Task: estimate the GGA-PBE result for ordered InP₀.₂As₀.₄Sb₀.₄ (R3m, No. 160).
Answer: lattice constant a 4.470 Å, lattice constant c 54.88 Å, density 5.237 g/cm³, mean distance to the nearest neighbour 2.688 Å, shortest distance from As to its first shell of neighbours 2.669 Å and longest distance from As to its first shell of neighbours 2.717 Å

Q: What does r²SCAN give for C₄Nb₂TaTi (P2/m, No. 10)?
A: The lattice constant a is 5.435 Å, the lattice constant b is 3.139 Å, the lattice constant c is 5.447 Å, the density is 8.768 g/cm³, the mean distance to the nearest neighbour is 2.210 Å and the β of the conventional cell is 109.5 °.

Q: What does vdW-DF-C09 give for MoSSe (P6̄m2, No. 187) ((0001) plane strained biaxially by +2%)?
A: The volume is 19.4 Å³/atom.

Q: What does r²SCAN give for AlGaInN₃ (P3m1, No. 156) (+2.25% biaxial (0001) strain at constant perpendicular cell length)?
A: The calculated smallest direct gap is 0.918 eV.

Task: estimate the GGA-PBE result for AlLuO₃ (P3m1, No. 156).
Answer: volume 12.1 Å³/atom

Q: What does GGA-PBEsol give for C₂N₂NbW₃ (Pmm2, No. 25) ((001) plane strained biaxially by +1%)?
A: The density of states within about 0.2 eV of the Fermi level is 0.234 states/eV per atom, the energy relative to the unstrained cell is 5.466 meV/atom and the mean in-plane stress, positive in tension is 8.531 GPa.

Task: estimate the r²SCAN result for F₆MnNaPd (P4₂nm, No. 102).
Answer: magnetic moment 0.44 μB/atom

Task: estimate the GGA-PBEsol result for MnS₂ (Pnma, No. 62) ((001) plane strained biaxially by -0.8%).
Answer: magnetic moment 0.00 μB/atom

Task: estimate the SevenNet-l3i5 (machine-learned potential) result for NbO₆PbSnZr (Imm2, No. 44) (+1.5% strain applied along the [100] axis).
Answer: volume 14.7 Å³/atom

Task: estimate the WC result for rock-salt NiO ((001) plane strained biaxially by -1.2%) (remark: not the ground state; doubtful).
Answer: density of states within about 0.2 eV of the Fermi level 0.631 states/eV per atom, mean Fermi velocity 3.093 10⁵ m/s and largest spin moment on one atom 1.375 μB
As measured, unstrained NiO (Fm-3m) has an ordered moment of 1.77 μB (for Ni).

Q: What does PBE+D3(BJ) give for GaGeSb₃SnTe₈ (Pm, No. 6) (-1.2% strain applied along the [010] axis) (remark: doubtful)?
A: The energy relative to the unstrained cell is 0.643 meV/atom.

Q: What does GGA-PBEsol give for PbCl2-type BaI₂?
A: The lowest optical phonon at the zone centre (negative if imaginary) is 29.57 cm⁻¹.

Task: estimate the GFN1-xTB (tight binding) result for anatase O₂Ti (I4₁/amd, No. 141) ((100) plane strained biaxially by +3%).
Answer: energy relative to the unstrained cell 5.964 meV/atom and mean in-plane stress, positive in tension 3.061 GPa

Task: estimate the PW91 result for tetrataenite (FeNi).
Answer: magnetic moment 1.62 μB/atom
As measured, Fe0.5Ni0.5 (alloy, Fm-3m) has a saturation moment per atom of 1.65 μB (magnetisation).

Q: What does LDA give for SiGe (Pmma)?
A: The lowest optical phonon at the zone centre (negative if imaginary) is 101.1 cm⁻¹.

Q: What does PET-OMAD-S (machine-learned potential) give for ordered Ge₁.₅Si₁.₅N₄ (C2, No. 5)?
A: The shear modulus (Hill average) is 119.4 GPa and the Young's modulus (Hill average) is 303.5 GPa.

Task: estimate the r²SCAN+rVV10 result for ordered Cd₀.₅Zn₀.₅Te (P3̄m1, No. 164).
Answer: calculated band gap 0.60 eV

Task: estimate the GGA-PBE result for ordered Mg₀.₆Zn₀.₄O (R3̄m, No. 166) (at a pressure of 2 GPa).
Answer: calculated smallest direct gap 2.326 eV

Task: estimate the rev-vdW-DF2 result for Sb4Se3Te3 (C2/m) (+1.5% shear strain between [010] and [100]).
Answer: energy relative to the unstrained cell 0.457 meV/atom and shear stress 0.329 GPa

Task: estimate the vdW-DF-cx result for ordered In₀.₆Ga₀.₄As₀.₂Sb₀.₈ (R3m, No. 160) ((0001) plane strained biaxially by -1.6%).
Answer: volume 31.3 Å³/atom

Q: What does GGA-PBE give for cubic NV (remark: without LO-TO splitting)?
A: The highest zone-center phonon is 361 cm-1.

Task: estimate the GW (G0W0 from PBE) result for AlO₃Sc (R3c, No. 161).
Answer: calculated smallest direct gap 7.368 eV

Task: estimate the HSE03 result for SSeV (P6̄m2, No. 187).
Answer: magnetic moment 0.33 μB/atom

Q: What does rSCAN give for ordered Sn₀.₈₇₅Si₀.₁₂₅C (P3m1, No. 156) (remark: doubtful: it includes the strain energy of another functional's geometry)?
A: The formation energy is 1.05 eV/atom.